| Crystal | Space group | System | measured | Functional | Remark | Result |
|---|---|---|---|---|---|---|
| Al1 Cr1 | Cmcm | - | - | PBEsol | - | lowest zone-center optical phonon frequency (negative if imaginary) -89.10 cm-1 |
| NiPdIn2 | P4/mmm | - | - | PBEsol | - | atomic volume 16 Å3/atom |
| K2 Li1 Na1 S2 | C2 | - | - | HSE06 | - | calculated energy gap 3.3 eV |
| CoIn2 | I4/mcm | - | - | PET-OMat-S (machine-learned potential) | - | polycrystalline shear modulus in the Voigt-Reuss-Hill approximation 36.98 GPa; E_VRH 94.43 GPa; C11 123.3 GPa; C12 59.16 GPa; C13 42.65 GPa; C33 104.2 GPa |
| Ga1 In3 Mg4 | P4/mmm | - | - | HSE06 | - | calculated energy gap 0.0 eV |
| As2 B4 Ga1 P2 Sb1 | P1 | - | - | r²SCAN+rVV10+SOC | - | formation enthalpy -0.1 eV per atom |
| Mo1 S2 Te2 Zr1 | P-6m2 | - | - | PBEsol+DMFT | - | largest paramagnetic-state d-shell local moment at long times 0.123 μB; largest instantaneous d-electron local moment 1.791 μB; quasiparticle mass renormalization 1.045 |
| orthorhombic LaTaO4 | - | +1% [010] uniaxial strain | - | HSE06 | - | calculated energy gap 5.0 eV |
| Ca1 La2 O6 Sn1 | R3 | - | - | r²SCAN+D3(BJ) | - | orientationally averaged effective hole mass (harmonic average) 1.433 m0 |
| Cu2CdSiO4 | C2/m | - | - | BEEF-vdW | - | electron effective mass 0.46 m0 |
| Fe1 Hf1 In1 Ir1 | F-43m | - | - | HSE06 | doubtful | calculated minimum vertical band gap 0.837 eV |
| Bi3 In5 P2 | I-4m2 | - | - | HISS | - | density of states N(E) averaged over approximately E_F ± 0.2 eV 0.028 states/eV per atom |
| Al3 Ge1 Ni4 | Im-3m | - | - | r²SCAN+rVV10 | - | density of states N(E) averaged over approximately E_F ± 0.4 eV 0.355 states/eV per atom; ΔE_mix vs. Pm-3m NiAl and Pm-3m NiGe -25.51 meV per atom |
| Br4 Cl1 Cs2 I1 Sn2 | Amm2 | - | - | SevenNet-l3i5 (machine-learned potential) | - | formation enthalpy -1.3 eV per atom |
| Au2 Ge2 Mg1 Sr1 | P-3m1 | - | - | PBEsol+D3 | - | density of states N(E) averaged over approximately E_F ± 0.2 eV 0.356 states/eV per atom |
| Cl6 Cs1 Nb1 | R-3 | under 8 GPa | - | DD-PBE0+SOC | - | calculated energy gap 3.6 eV |
| Al2 Mg1 Te4 | I-4 | - | - | DD-RSH-CAM | - | calculated energy gap 3.2 eV |
| CsBiSeS | Cm | - | - | r2SCAN | - | calculated density 5.771 g/cm³; average nearest-neighbor distance 3.039 Å; lattice parameter along the a axis 7.372 Å; b-axis lattice constant 12.75 Å; unit-cell edge length c 8.676 Å; angle β between the conventional lattice vectors a and c 106.5 degrees |
| Al2 Ga1 N4 Sc1 | Pm | under 16 GPa | - | HSE06 | - | calculated minimum vertical band gap 4.770 eV |
| Ag1 Ga2 W1 | P4/mmm | - | - | LDA | - | atomic volume 15 Å3/atom |
| Al2 K2 S1 Se3 | P1 | - | - | HSE06 | - | calculated energy gap 3.7 eV |
| tetragonal GeO2 | - | +1% [110] uniaxial strain | unstrained GeO2 (rutile, P42/mnm): band gap 4.6 eV (single crystal, spectroscopic ellipsometry) | r2SCAN | - | calculated minimum vertical band gap 2.455 eV |
| Mg2CrSO8 | Amm2 | - | - | LDA | doubtful | orientationally averaged effective hole mass (harmonic average) 1.831 m0 |
| Zr2AuZn | Cmmm | - | - | r2SCAN | - | atomic volume 19 Å3/atom |